| Compound | Symmetry | Case | experimental value | Functional | Remark | Cell volume per atom [A^3/atom] |
|---|---|---|---|---|---|---|
| In₂Ga₅P₇ | R3m, No. 160 | - | - | DFT (r2SCAN) | - | 22 |
| SrAg₂GeS₄ | Pmn2₁, No. 31 | +3% (100) biaxial strain | - | DFT-PBEsol | - | 24 |
| In₂HfC | P6₃/mmc, No. 194 | - | - | DFT (r2SCAN) | - | 18 |
| V2AlC MAX phase | P63/mmc | -1.6% biaxial strain in the (11-20) plane | - | vdW-DF2 | - | 12 |
| VPt₂Al₄ | R3̄m, No. 166 | - | - | DFT (r2SCAN) | not the ground state | 15 |
| Cd6Be2Se5Te3 | P3m1 | - | - | GAM | - | 31 |
| MgV5O12 | C2 | -2% uniaxial strain along [100] | - | MACE-MPA-0 (machine-learned potential) | - | 14 |
| Au₆InSb | Pmm2, No. 25 | ε_[100] = -1.5%, uniaxial | - | PET-MAD-S 1.6 (machine-learned potential) | doubtful: it relaxed to a cell whose proportions differ from the given one's by over 8% | 19 |
| L21 NbCo₂Al | - | - | - | DFT (r2SCAN) | - | 13 |
| CoRhPt₄ | Cmmm, No. 65 | - | - | TM | - | 14 |
| Nb₃Ru₆AlNi₂ | Immm, No. 71 | - | - | r2SCAN+rVV10 | - | 14 |
| C₆Cl₄S₄ | P2₁/c, No. 14 | - | - | r2SCAN+rVV10 | - | 20 |
| Ti2PtNiSi2 | R3m | -1.2% uniaxial strain along [11-20] | - | PET-OMat-S+D3(BJ) (machine-learned potential) | - | 15 |
| NbMn₂Ga | Fm3̄m, No. 225 | - | - | r2SCAN+rVV10 | - | 15 |
| Zr₃Ti₂Si₃ | Cmcm, No. 63 | -1% (100) biaxial strain | - | PET-OMat-S (machine-learned potential) | - | 18 |
| Fe₅Sn₂Si | Cmmm, No. 65 | ε_[010] = +3%, uniaxial | - | DFT (r2SCAN) | not the ground state; doubtful: it relaxed to a cell whose proportions differ from the given one's by over 8% | 14 |
| FePbTeO₆ | P3̄1c, No. 163 | - | - | DFT (r2SCAN) | - | 13 |
| Cs₂SCl₂Br₄ | I4/mmm, No. 139 | - | - | PET-MAD-S 1.6 (machine-learned potential) | - | 33 |
| Ru₃Mo₃Ni₂ | P4mm, No. 99 | - | - | DFT (LDA) | - | 13 |
| manganese aluminium boride MAB phase | - | -2.4% (100) biaxial strain | unstrained Mn2AlB2 (Cmmm): volume 9.35 Å³/atom (diffraction) | hybrid DFT (HSE06) | - | 8 |
| MgRh₄Ga₃ | Cmmm, No. 65 | - | - | DFT (r2SCAN) | - | 14 |
| Sc₂Ga₃ | Immm, No. 71 | +1.5% (100) biaxial strain | - | PET-OMAD-S (machine-learned potential) | - | 19 |
| Mg₃WPd₁₂ | P4/mmm, No. 123 | - | - | EAM (force field) | - | 16 |
| VWAs₂ | Pmc2₁, No. 26 | - | - | hybrid DFT (HSE06) | - | 15 |